Simulation summary

In6TeSe3S2, sheet by r2SCAN+D4 (remark: doubtful) → electron affinity 4.42 eV
BiSbTe₃ (#12), 2D slab, 2 layers thick by PBEsol+D3 → electron affinity 4.35 eV
ordered InP₀.₆Sb₀.₄(100) surface (#44), 6.5 Å thick film by r2SCAN+D3(BJ) → electron affinity 4.41 eV
B1 SrSe(110) surface, 8.8 Å thick film by DFT-PBEsol → electron affinity 2.25 eV [measured: SrSe (Fm-3m): electron affinity 1.77 eV (temperature dependence of conductivity and thermionic emission)]
wurtzite AlN (P63mc), (11-20) surface, 6.3 Å film by DFT-r2SCAN → electron affinity 2.79 eV [measured: AlN (wurtzite, P63mc): electron affinity 1.9 eV (298 K)]
InTe (#194), 2D slab, 3 layers thick by HSE06@PBE → electron affinity 4.01 eV
ordered GeS₁.₅Se₀.₅, tellurium dopant on a sulfur site (Te(S)) (site 2 of 3) in a sheet, substituted fraction x = 1/18 by DFT (LDA) (remark: doubtful) → electron affinity 5.87 eV
w-BN (P63mc), (11-20) surface, 3.8 Å film by DFT-PBEsol → electron affinity 4.15 eV [measured: BN (cubic, F-43m): electron affinity -0.3 eV]